- Cd$_{3}$N (space group P$\bar{6}$m2): DFT (LDA) density of states N(E) averaged over approximately E$_{F}$ ± 0.2 eV 0.552 states/eV per atom, mean carrier speed at the Fermi energy 4.737 10⁵ m/s
- In$_{4}$B$_{2}$As$_{5}$Sb (space group P3m1): BEEF-vdW (remark: without LO-TO splitting) top zone-centre optical mode 600 cm⁻¹
- ordered Mg$_{0.5}$Hg$_{0.25}$Zn$_{0.25}$S (space group Cm), +1.5% isotropic strain within the (010) plane: hybrid DFT (HSE06) longest Zn bond length in the first coordination shell 2.389 Å, out-of-plane strain ε$_{⊥}$ for the (010) orientation -1.271 %
- FeRu$_{2}$LaO$_{6}$ (space group R3), -2.4% isotropic strain within the (0001) plane: DFT (PBEsol) (remark: doubtful) V/N 11 A^3/atom
- AlIrZrCa (space group F$\bar{4}$3m): DFT (PBEsol) C$_{44}$ 56.34 GPa, Poisson's ratio (Voigt–Reuss–Hill average) 0.320, polycrystalline longitudinal sound velocity 4.910 km/s, polycrystalline transverse sound velocity 2.524 km/s, Debye temperature from elastic wave velocities 322.6 K
- CO2 (space group P42/mnm), at 2 GPa: hybrid DFT (HSE06) calculated E$_{gap}$ 8.5 eV
- TiGeSe (space group P4/nmm): DFT (PBEsol) E$_{f}$ -0.9 eV per atom
- BAl2P2As (space group P3m1): hybrid DFT (HSE06) (remark: doubtful) effective mass of electrons 0.31 m0
- L12 CuAu$_{3}$: RPA@r²SCAN E$_{f}$ 0.0 eV per atom [observed: CuAu3 (phase not stated): formation enthalpy = -16.1 kJ/mol (298 K)]
- Ir$_{3}$MnLa$_{2}$P$_{4}$ (space group P$\bar{4}$m2): DFT (PBEsol) E$_{f}$ -1.1 eV per atom
- hexagonal ZnTe (space group P6$_{3}$mc), (11$\bar{2}$0)-plane biaxial strain: +3%, cell clamped out of plane: hybrid DFT (HSE06) calculated smallest valence-to-conduction band gap at the same k-point 1.757 eV, m$_{h}$* (harmonic average over directions) 0.276 m0, strain-induced change in total energy 16.59 meV atom⁻¹, avg. in-plane stress (+ = tension) 2.986 GPa [observed: ZnTe (P63mc): band gap = 2.3 eV (nanostructure, micro-photoluminescence of single nanowires at room temperature); unstrained ZnTe (zincblende, F-43m): hole mass = 0.65 m_e (300 K)]
- CuMgKTe$_{2}$ (space group P2/c): DFT (PBEsol) E$_{f}$ -0.6 eV per atom